Computed values

## Fe3Pt4Ga in Pmmm
HSE06 hybrid DFT results
density of electronic states g(E) within roughly 0.2 eV on either side of the Fermi level: 0.231 states/eV per atom
spin polarisation in the vicinity of the Fermi level: -18.14 %
maximum local spin moment: 3.546 μ_B

## hexagonal tungsten trioxide in P6/mmm
MS-PBEl results
calculated band gap: 0.78 eV
measured: WO3 (hexagonal, P6/mmm): band gap 2.74 eV (nanostructure, UV-vis diffuse reflectance)

## MgZn5STe3Se2 in Pm
DFT (PBEsol) results
electron effective mass: 0.11 mₑ

## NiMn2TiO6 in R3
HSE06 hybrid DFT results
maximum local spin moment: 4.304 μ_B

## CaPtSn in P213
r2SCAN meta-GGA results
cell volume per atom: 26.3 Å³ per atom

## Pd5Ni in C2/m, in the Pd5Au lattice
DFT (PBEsol) results
total magnetic moment per atom: 0.46 Bohr magnetons per atom

## IrCo2Ni8 in C2/m, -3% strain applied along the [010] axis
PET-OMat-S (machine-learned potential) results
cell volume per atom: 11.1 Å³ per atom

## B4NPSb2 in R3m
r2SCAN meta-GGA results
cell volume per atom: 13.7 Å³ per atom

## Ti2Ni3 in Cmcm, +3% strain applied along the [100] axis
r2SCAN meta-GGA results
longest Ni–neighbour distance in the first coordination sphere: 2.844 Å
mean lateral strain ε_lat: -0.862 %

## Ba3Mg3In2Ga in P-62m
PET-OMAD-S (machine-learned potential) results
single-crystal elastic constant C44: 21.26 GPa
isotropic Poisson ratio (VRH): 0.333
isotropic aggregate VP: 2.915 km/s
polycrystalline transverse sound velocity: 1.459 km/s
θD^el: 154.4 K

## Au4Hg3 in Immm
r²SCAN+SOC results
remark: doubtful: it includes the strain energy of another functional's geometry
formation energy per atom: 0.07 eV/atom

## CsRb2RhO4 in I-4m2, -2% uniaxial strain along [001]
r2SCAN meta-GGA results
maximum local spin moment: 0.930 μ_B
strain energy Es: 1.061 meV/atom
σ_uniaxial (tensile > 0): -0.678 GPa